First-principles data

HfTa2Fe (space group P4/mmm) / WC / magnetization M 0.13 Bohr magnetons per atom
HgTe (space group P3221) / DFT (r2SCAN) / average volume per atom 32.8 A^3/atom; vs measured: HgTe (F-43m): volume = 33.85 Å³/atom (diffraction)
ordered Mg<sub>0.5</sub>Hg<sub>0.5</sub>Se<sub>5</sub> (space group C2/m, No. 12) / MACE-MPA-0 (machine-learned potential) / average volume per atom 27.0 A^3/atom
RhRu<sub>2</sub>Al<sub>3</sub> (space group P-3m1, No. 164) / WC / density of states N(E) averaged over approximately E<sub>F</sub> ± 0.2 eV 0.532 states/eV per atom
FePt (space group Imm2, No. 44) / DFT (PBEsol) / average volume per atom 13.4 A^3/atom; vs measured: FePt (P4/mmm): volume = 13.80 Å³/atom (diffraction)
Cs<sub>2</sub>HgTe (space group Fm-3m, No. 225) / DFT (r2SCAN) / Poisson's ratio ν<sub>H</sub> in the Hill approximation 0.281 / polycrystalline longitudinal elastic wave velocity v<sub>l</sub> 2.032 km s⁻¹ / aggregate shear-wave velocity V<sub>S</sub> 1.121 km s⁻¹ / elastic Debye temperature θ<sub>D</sub> 104.1 K
LuH<sub>3</sub>O<sub>3</sub> (space group P6<sub>3</sub>, No. 173) / SevenNet-0 (machine-learned potential) (remark: doubtful) / average volume per atom 8.3 A^3/atom
ordered Ge<sub>1.5</sub>Si<sub>1.5</sub>N<sub>4</sub> (space group Pm, No. 6), biaxially strained by +0.75% in the (100) plane / PET-OMat-S (machine-learned potential) / average volume per atom 11.7 A^3/atom
TiNi<sub>3</sub>GeSi<sub>3</sub> (space group Pm, No. 6), biaxially strained by +4.5% in the (001) plane / DFT (PBE) / unit-cell parameter a 5.945 Å / lattice parameter b 3.183 Å / cell parameter along the c axis 5.900 Å / theoretical density 5.676 g/cm³ / nearest-neighbor distance averaged over all atoms 2.382 Å / shortest center-to-vertex distance in the Ge coordination polyhedron 2.368 Å
Ta<sub>6</sub>O<sub>13</sub> (space group C2/m, No. 12), biaxially strained by +0.8% in the (001) plane / rSCAN / density of states N(E) averaged over approximately E<sub>F</sub> ± 0.4 eV 0.272 states/eV per atom
BaSrHf2O6 (space group P4/mmm) / DFT (PBEsol) / theoretical density 8.042 g/cm³ / nearest-neighbor distance averaged over all atoms 2.230 Å / unit-cell parameter a 5.829 Å / cell parameter along the c axis 4.120 Å / mean distance between the hafnium site and the 6 closest atoms 2.061 Å
TaCo<sub>6</sub>Ge<sub>6</sub> (space group P6/mmm, No. 191), uniaxial strain ∥ [1-100]: +1% / DFT (PBE) / average volume per atom 13.1 A^3/atom